DFT results

1. Mo3ReS8 (space group Pmm2), -1.5% uniaxial strain along [100]: PBE+D3(BJ) lattice constant a 3.085 Å, lattice constant b 12.08 Å, lattice constant c 5.466 Å, density 5.955 g/cm³, mean distance to the nearest neighbour 2.388 Å, shortest distance from Mo to its first shell of neighbours 2.390 Å
2. lanthanum nickel silicide LaNi2Si (space group No. 166): DFT-PBEsol volume 17 Å³/atom; vs measured: volume 17.63 Å³/atom (293 K, diffraction)
3. ordered Sn0.5Si0.5C (space group No. 156), P3m1 chemical order, 38% hetero-pairs: DFT-PBE energy of formation 0.4 eV/atom
4. TiCd2SiO6 (space group No. 123): SevenNet-l3i5 (machine-learned potential) volume 11 Å³/atom
5. Mg3PbS2Se2 (space group No. 65): DFT-PBEsol transverse speed of sound in a polycrystal 2.752 km/s, elastic Debye temperature 329.4 K
6. MgCaOS (space group No. 160), at 5 gigapascals: PET-OMat-S (machine-learned potential) volume 15 Å³/atom
7. GeHfO4 (space group No. 65): DFT-PBE mean electron mass 0.33 m_e
8. hafnium(III) nitride (space group No. 194), under uniaxial strain of +1.2% in the [0001] direction: revPBE density of states within about 0.2 eV of the Fermi level 0.282 states/eV per atom, energy relative to the unstrained cell 2.513 meV/atom, uniaxial stress, positive in tension 5.749 GPa
9. intermetallic NiAgAl2 (space group No. 160): DFT-PBEsol density of states within about 0.2 eV of the Fermi level 0.466 states/eV per atom, mean Fermi velocity 5.379 10⁵ m/s
10. ordered AlAs0.5Sb0.5 (space group No. 160): DFT-PBE volume 27 Å³/atom
11. lanthanum orthoniobate (space group No. 88): HSE06@PBE calculated band gap 6.2 eV; vs measured: LaNbO4 (monoclinic fergusonite, C2/c): band gap 4.35 eV (powder, UV-vis diffuse reflectance)
12. ordered Ge0.4Si0.6C (space group No. 156), +3% equibiaxial strain in (0001), other strain components zero: DFT-PBE calculated band gap 1.9 eV
13. SbPbBiO6 (space group No. 149): mBJ calculated smallest direct gap 2.090 eV
14. GaAl2PAs2 (space group P3m1), +0.75% uniaxial strain along [0001]: DFT (r2SCAN) volume 22 Å³/atom
15. HgSiCS (space group No. 156): RPBE (remark: doubtful: the gap is so narrow that the bands may be inverted) mean electron mass 0.08 m_e
16. tungsten molybdenum sulfide WMo2S6 (space group No. 156), under uniaxial strain of +2% in the [11-20] direction: PET-OMAD-S+D3(BJ) (machine-learned potential) energy relative to the unstrained cell 4.393 meV/atom, uniaxial stress, positive in tension 4.363 GPa
17. GaIn2P2Sb (space group No. 156): DFT-PBEsol lattice constant a 4.205 Å, lattice constant c 20.71 Å, density 5.060 g/cm³, mean distance to the nearest neighbour 2.499 Å, shortest distance from P to its first shell of neighbours 2.356 Å, longest distance from P to its first shell of neighbours 2.567 Å
18. intermetallic Ti2PtZn (space group No. 123): MACE-MPA-0 (machine-learned potential) volume 16 Å³/atom
19. La2ZnVO6 (space group P4/mmm): PET-OMat-S (machine-learned potential) (remark: without LO-TO splitting) top optical phonon 708 cm-1
20. tungsten mononitride (space group No. 216): PW91 (remark: doubtful: it includes the strain energy of another functional's geometry) energy relative to the wurtzite structure 268.6 meV/atom
21. TaSiCSn (space group No. 25), at 7.5 gigapascals: DFT-PBEsol volume 16 Å³/atom
22. intermetallic Mn3Zn2Al (space group No. 123): DFT-PBE net moment 1.4 μB/atom
23. intermetallic Sr3Fe4Pb4 (space group No. 71): DFT-PBE volume 26 Å³/atom
24. Ti4CN3 (space group No. 47), at 9 gigapascals: GFN1-xTB (tight binding) volume 9 Å³/atom
25. szomolnokite (H2FeSO5) (space group C2/c), +2.25% shear strain between [100] and [010]: DFT (r2SCAN) (remark: not the ground state) net moment 0.4 μB/atom
26. face-centered cubic copper: DFT (r2SCAN) volume 12 Å³/atom; vs measured: volume 11.58 Å³/atom (diffraction)
27. α-Bi2SeO5, uniaxial strain ∥ [001]: +1.5%, transverse dimensions constant: PBE+D3(BJ) mean distance to the nearest neighbour 1.959 Å, shortest distance from Se to its first shell of neighbours 1.718 Å, longest distance from Se to its first shell of neighbours 1.756 Å
28. ordered Hf0.5Ti0.5Si (space group No. 11), under uniaxial strain of -2.4% in the [100] direction: PET-OMAD-S (machine-learned potential) volume 15 Å³/atom
29. intermetallic MgLiBi (space group No. 129): PBE+D4 energy of formation -0.4 eV/atom
30. silver indium technetium chloride AgInTcCl6 (space group No. 146): DFT (LDA) energy of formation -0.9 eV/atom
31. strontium titanium trioxide (space group No. 38), at 4.5 gigapascals: DFT-PBEsol (remark: without LO-TO splitting) top optical phonon 561 cm-1; vs measured: SrTiO3 (cubic perovskite, Pm-3m) at ambient pressure: highest zone-centre phonon 544 cm⁻¹ (single crystal, 300 K, infrared ellipsometry)
32. magnesium cadmium zinc oxide MgCd2Zn3O6 (space group No. 156): DFT-PBE energy of formation -1.5 eV/atom